According to HSE06@PBE, W3MoSe6Te2 [Pmm2] (+2% uniaxial strain along [001], other dimensions held) has a theoretical smallest direct gap of 1.363 eV.
According to DFT (PBE), CdSnSi<sub>2</sub>O<sub>7</sub> [C2] (+1.5% biaxial strain in the (001) plane) has a hole mass (harmonic mean over directions) of 1.971 m_e, an energy relative to the unstrained cell of 3.172 meV/atom and a mean in-plane stress, positive in tension of 2.904 GPa.
At the DFT (PBE) level, Co3O4 [Fd-3m] (at 3 GPa) shows a largest spin moment on one atom of 2.270 μB. As measured, Co3O4 (Fd-3m) at ambient pressure has an ordered moment of 3.25 μB (for Co, 4.2 K, Co2+ site).
According to DFT (PBEsol), LiCd5O3F5 [R3m] (+1% biaxial strain in the (0001) plane) (remark: doubtful) has a hole mass (harmonic mean over directions) of 1.743 m_e.
At the DFT (PBE) level, Cu3Ti-type Cu<sub>3</sub>Sn shows a volume of 14.7 Å³/atom. In the lab, Cu3Sn (Pmmn) shows a volume of 14.05 Å³/atom (diffraction).
According to LAK, Li2Si [R-3m] has a density of states within about 0.2 eV of the Fermi level of 0.171 states/eV per atom.
According to DFT (PBE), MoVP<sub>2</sub> [Imm2] has an energy of formation of -0.76 eV/atom.
According to DFT (PBE), delafossite AgTaN<sub>2</sub> (+2% biaxial strain in the (0001) plane, other dimensions held) has a hole mass (harmonic mean over directions) of 0.332 m_e, an energy relative to the unstrained cell of 13.46 meV/atom and a mean in-plane stress, positive in tension of 7.755 GPa.
According to Stillinger-Weber (force field), ordered Cd<sub>0.875</sub>Zn<sub>0.125</sub>S [P3m1] (+1.6% biaxial strain in the (11-20) plane) has a volume of 24.7 Å³/atom.
According to DFT (PBEsol), ordered Si<sub>0.5</sub>Ge<sub>0.5</sub> [P6<sub>3</sub>/mmc] has a shear modulus (Hill average) of 56.37 GPa, a Young's modulus (Hill average) of 137.4 GPa, an elastic constant C11 of 165.0 GPa, an elastic constant C12 of 47.47 GPa and an elastic constant C13 of 32.30 GPa.
At the DFT (PBE) level, GaAl<sub>4</sub>P<sub>3</sub>As<sub>2</sub> [Imm2] (+2% biaxial strain in the (001) plane) shows a hole mass (harmonic mean over directions) of 0.263 m_e, an energy relative to the unstrained cell of 6.186 meV/atom and a mean in-plane stress, positive in tension of 2.246 GPa.
At the rev-vdW-DF2 level, GeSb<sub>2</sub>Te<sub>4</sub> [R3m] (+3% biaxial strain in the (0001) plane) shows an energy relative to the unstrained cell of 11.07 meV/atom and a mean in-plane stress, positive in tension of 1.892 GPa.
According to DFT (LDA), PtNi<sub>3</sub>Pb<sub>4</sub> [R3m] has a theoretical band gap of 0.00 eV.
At the optB88-vdW level, Ba<sub>2</sub>TiSnO<sub>6</sub> [Amm2] shows a volume of 14.2 Å³/atom.
At the WC level, AgIn<sub>2</sub> [I4/mmm] shows a density of states within about 0.2 eV of the Fermi level of 0.435 states/eV per atom and a mean Fermi velocity of 11.46 10⁵ m/s.
According to HSEsol, PbSc<sub>2</sub>HfO<sub>6</sub> [P4/mmm] has a theoretical band gap of 1.70 eV.
At the DFT (LDA) level, a nanosheet of InScSTe<sub>2</sub> (remark: doubtful) shows an ionization energy of 5.07 eV.
According to DFT (PBE), Co [Fd-3m] has a volume of 11.5 Å³/atom. Experimentally, Co (Fm-3m) has a volume of 11.17 Å³/atom (diffraction).
At the DFT (PBEsol) level, Al4As3Sb [Cm] shows a bulk modulus of 66 GPa.
According to revPBE, ordered Mg<sub>0.75</sub>Zn<sub>0.25</sub>O [Cmmm] (remark: doubtful: it includes the strain energy of another functional's geometry) has an energy of formation of -2.19 eV/atom.
At the rVV10 level, W2CGe [P63/mmc] (remark: doubtful: it includes the strain energy of another functional's geometry) shows an energy of formation of 0.25 eV/atom.
According to DFT (LDA), SiH<sub>4</sub> [Cmcm] has a density of states within about 0.2 eV of the Fermi level of 0.124 states/eV per atom.
At the DFT (LDA) level, AgS [F-43m] shows a volume of 21.0 Å³/atom.
At the DFT (PBEsol) level, rock-salt PbSe [Fm-3m] (+1.6% uniaxial strain along [110], other dimensions held) shows a theoretical smallest direct gap of 0.217 eV. In the lab, unstrained PbSe (rocksalt, Fm-3m) shows a smallest direct gap of 0.29 eV (300 K, direct).
According to DFT (PBEsol), a nanosheet of Sb<sub>4</sub>Ga<sub>2</sub>Se<sub>6</sub>Te<sub>3</sub> (remark: doubtful) has an electron affinity of 4.53 eV.
At the DFT (r2SCAN) level, CoZnO2 [P3m1] (no spin) shows a density of states within about 0.4 eV of the Fermi level of 0.614 states/eV per atom and an energy relative to the ferromagnetic start of 1588 meV per Co atom.
According to DFT (r2SCAN), CaPbTi<sub>2</sub>O<sub>6</sub> [P4/mmm] has an energy of formation of -3.00 eV/atom.
At the r²SCAN+D3(BJ) level, Mo2SSe2Te [P3m1] shows an energy of formation of -0.68 eV/atom.
At the DFT (PBE) level, GeSiO4 [F-43m] (at 5 GPa) (remark: doubtful) shows a hole mass (harmonic mean over directions) of 1.710 m_e.
At the PBE+U level, Y<sub>2</sub>FeAlO<sub>6</sub> [Fm-3m] (at 20 GPa) shows a net moment of 0.50 μB/atom.
According to WC, ordered GeS<sub>0.125</sub>Se<sub>0.875</sub> [Pm] has a theoretical band gap of 0.65 eV.
At the DFT (r2SCAN) level, Rh2O3(II)-type In<sub>2</sub>O<sub>3</sub> shows a lattice constant a of 7.991 Å, a lattice constant b of 5.527 Å, a lattice constant c of 5.622 Å, a density of 7.427 g/cm³, a mean distance to the nearest neighbour of 2.146 Å and a shortest distance from In to its first shell of neighbours of 2.139 Å. Experimentally, it has a = 7.929, b = 5.482, c = 5.59 Å (powder, on the paper's own axes). Experimentally, In2O3 (bcc, Ia-3) has a density of 7.18 g/cm³.